Calculated properties

r2SCAN predicts that cubic V4AlSiO8 (F-43m, No. 216) has a maximum on-site magnetic moment of 1.89 μ_B, a saturation magnetization of 0.00 T, an absolute spin polarisation at the Fermi level of 0.00 % and an energy by which FM order is favored over the best competing order of -338 meV per magnetic atom.

r2SCAN gives μ-Fe6Ta7 a maximum on-site magnetic moment of 2.29 μ_B, a saturation magnetization of 0.00 T, an absolute spin polarisation at the Fermi level of 0.00 % and an energy by which FM order is favored over the best competing order of -43 meV per magnetic atom.

r2SCAN predicts that monoclinic Cr3Gd2O12 (C2/c, No. 15) (remark: the magnetic order is undecided) has a maximum on-site magnetic moment of 6.88 μ_B, a saturation magnetization of 0.00 T and an energy by which FM order is favored over the best competing order of 0.0 meV per magnetic atom.

r2SCAN predicts that Co3WN4 (Pmn21) has a maximum on-site magnetic moment of 2.14 μ_B and a saturation magnetization of 0.00 T.

r2SCAN gives Nb4MnAlSi2 (I4/mcm) a maximum on-site magnetic moment of 2.93 μ_B, a saturation magnetization of 0.00 T, an absolute spin polarisation at the Fermi level of 0.00 % and an energy by which FM order is favored over the best competing order of -35 meV per magnetic atom.

r2SCAN predicts that LuMn23Co24 (I4/mmm) has a maximum on-site magnetic moment of 3.14 μ_B, a saturation magnetization of 1.95 T, an absolute spin polarisation at the Fermi level of 79 % and an energy by which FM order is favored over the best competing order of 10 meV per magnetic atom.

r2SCAN gives cubic Co7Ti4Si4 (P-43m, No. 215) a maximum on-site magnetic moment of 1.22 μ_B, a saturation magnetization of 0.33 T, an absolute spin polarisation at the Fermi level of 64 % and an energy by which FM order is favored over the best competing order of 25 meV per magnetic atom.

r2SCAN predicts that rhombohedral Gd15PbO24 (R-3, No. 148) (remark: the magnetic order is undecided) has a maximum on-site magnetic moment of 6.86 μ_B, a saturation magnetization of 0.00 T and an energy by which FM order is favored over the best competing order of -5 meV per magnetic atom.

r2SCAN predicts that triclinic Zn14CdMnGe16As24P8 (P1, No. 1) has a maximum on-site magnetic moment of 4.01 μ_B.

r2SCAN predicts that monoclinic TcGa7Si8O28 (P2, No. 3) (remark: the magnetic order is undecided) has a maximum on-site magnetic moment of 1.21 μ_B, a saturation magnetization of 0.05 T and an energy by which FM order is favored over the best competing order of 0.0 meV per magnetic atom.

r²SCAN+rVV10 gives AlB2-type manganese diboride a maximum on-site magnetic moment of 2.87 μ_B, a saturation magnetization of 0.00 T, an absolute spin polarisation at the Fermi level of 0.00 % and an energy by which FM order is favored over the best competing order of -213 meV per magnetic atom. In experiments on it, the ordered moment is 2.6 μB (for Mn, 77 K) and the saturation moment per atom is 0.0833 μB (AlB2 type, bulk magnetic measurements).

r²SCAN+U gives Mg4TiV3P16O48 (P-1) (remark: the magnetic order is undecided) a maximum on-site magnetic moment of 2.25 μ_B, a saturation magnetization of 0.15 T and an energy by which FM order is favored over the best competing order of 0.0 meV per magnetic atom.

PBEsol gives hexagonal La3Ca2Si3 (P63/mcm, No. 193) (remark: the magnetic order is undecided) a maximum on-site magnetic moment of 0.05 μ_B, a saturation magnetization of 0.03 T and an absolute spin polarisation at the Fermi level of 13 %.

r2SCAN predicts that rhombohedral AlGaNi8 (R-3m, No. 166) has a maximum on-site magnetic moment of 0.92 μ_B, a saturation magnetization of 0.37 T, an absolute spin polarisation at the Fermi level of 72 % and an energy by which FM order is favored over the best competing order of 13 meV per magnetic atom.

r²SCAN+U+rVV10 predicts that Y2V2Si3O12 (C2/c) has a maximum on-site magnetic moment of 1.46 μ_B, a saturation magnetization of 0.00 T and an energy by which FM order is favored over the best competing order of -5 meV per magnetic atom.

r2SCAN gives orthorhombic Fe6LiGe6 (Immm, No. 71) a maximum on-site magnetic moment of 2.40 μ_B, a saturation magnetization of 0.00 T, an absolute spin polarisation at the Fermi level of 0.00 % and an energy by which FM order is favored over the best competing order of -37.5 meV per magnetic atom.

r²SCAN+rVV10 predicts that monoclinic Sn3In8Zn4MoSb15Te (Cm, No. 8) (remark: the magnetic order is undecided) has a maximum on-site magnetic moment of 2.11 μ_B, a saturation magnetization of 0.03 T, an absolute spin polarisation at the Fermi level of 98 % and an energy by which FM order is favored over the best competing order of 1.3 meV per magnetic atom.

HSE06 predicts that monoclinic TcCrAcNaO6 (Cm, No. 8) has a maximum on-site magnetic moment of 2.33 μ_B, a saturation magnetization of 0.10 T and an energy by which FM order is favored over the best competing order of -141 meV per magnetic atom.

r2SCAN predicts that Heusler MnPd2Sb has a maximum on-site magnetic moment of 4.27 μ_B, a saturation magnetization of 0.79 T, an absolute spin polarisation at the Fermi level of 9 % and an energy by which FM order is favored over the best competing order of 25 meV per magnetic atom. As measured, it has an ordered moment of 4.4 μB (for Mn, magnetic and neutron diffraction study) and a saturation moment per atom of 1.1 μB (powder).

r2SCAN predicts that tetragonal Ni6SiTe2 (I4mm, No. 107) (remark: the magnetic order is undecided) has a maximum on-site magnetic moment of 0.09 μ_B, a saturation magnetization of 0.02 T, an absolute spin polarisation at the Fermi level of 1 % and an energy by which FM order is favored over the best competing order of 0.6 meV per magnetic atom.

r2SCAN gives RbThTi2O6 (Pm-3m) (remark: the magnetic order is undecided) a maximum on-site magnetic moment of 0.34 μ_B, a saturation magnetization of 0.10 T, an absolute spin polarisation at the Fermi level of 97 % and an energy by which FM order is favored over the best competing order of 2 meV per magnetic atom.

r2SCAN gives hexagonal AuCa2As2 (P-6m2, No. 187) (remark: the magnetic order is undecided) a maximum on-site magnetic moment of 0.34 μ_B, a saturation magnetization of 0.05 T, an absolute spin polarisation at the Fermi level of 44 % and an energy by which FM order is favored over the best competing order of 0.0 meV per magnetic atom.

r²SCAN+rVV10 gives tetragonal Bi2CuHf2 (I4/mmm, No. 139) (remark: the magnetic order is undecided) a maximum on-site magnetic moment of 0.18 μ_B, a saturation magnetization of 0.00 T, an absolute spin polarisation at the Fermi level of 0.00 % and an energy by which FM order is favored over the best competing order of -1 meV per magnetic atom.

r2SCAN predicts that monoclinic CrAg3F6 (P21/c, No. 14) (remark: the magnetic order is undecided) has a maximum on-site magnetic moment of 2.40 μ_B, a saturation magnetization of 0.25 T and an energy by which FM order is favored over the best competing order of 0.0 meV per magnetic atom.

r2SCAN predicts that tetragonal Cr3FeN2 (P4/nmm, No. 129) (remark: the magnetic order is undecided) has a maximum on-site magnetic moment of 2.72 μ_B, a saturation magnetization of 0.00 T and an absolute spin polarisation at the Fermi level of 0.00 %.

r2SCAN predicts that orthorhombic ZnV2O6H2 (Pnma, No. 62) (remark: the magnetic order is undecided) has a maximum on-site magnetic moment of 0.68 μ_B, a saturation magnetization of 0.00 T and an energy by which FM order is favored over the best competing order of -18 meV per magnetic atom.

r2SCAN gives tetragonal NiCo3Y2Si4 (P-4m2, No. 115) (remark: the magnetic order is undecided) a maximum on-site magnetic moment of 1.00 μ_B, a saturation magnetization of 0.11 T, an absolute spin polarisation at the Fermi level of 30 % and an energy by which FM order is favored over the best competing order of 5 meV per magnetic atom.

r2SCAN predicts that monoclinic V4HfLu3O12 (P21/m, No. 11) has a maximum on-site magnetic moment of 1.72 μ_B, a saturation magnetization of 0.47 T, an absolute spin polarisation at the Fermi level of 100 % and an energy by which FM order is favored over the best competing order of 5 meV per magnetic atom.

r2SCAN gives hexagonal V2FeN3 (P-6m2, No. 187) a maximum on-site magnetic moment of 2.54 μ_B, a saturation magnetization of 0.00 T, an absolute spin polarisation at the Fermi level of 0.00 % and an energy by which FM order is favored over the best competing order of -13 meV per magnetic atom.

r2SCAN predicts that SrCe2O4 (I-42d) (remark: the magnetic order is undecided) has a maximum on-site magnetic moment of 0.93 μ_B, a saturation magnetization of 0.22 T and an energy by which FM order is favored over the best competing order of 1 meV per magnetic atom.

r2SCAN gives rhombohedral TaIr2HfSr4O12 (R-3, No. 148) a maximum on-site magnetic moment of 0.23 μ_B, a saturation magnetization of 0.05 T, an absolute spin polarisation at the Fermi level of 90 % and an energy by which FM order is favored over the best competing order of 15 meV per magnetic atom.

r²SCAN+rVV10 gives Ba2FeS4 (P-1) a maximum on-site magnetic moment of 3.45 μ_B, a saturation magnetization of 0.00 T and an energy by which FM order is favored over the best competing order of -239 meV per magnetic atom.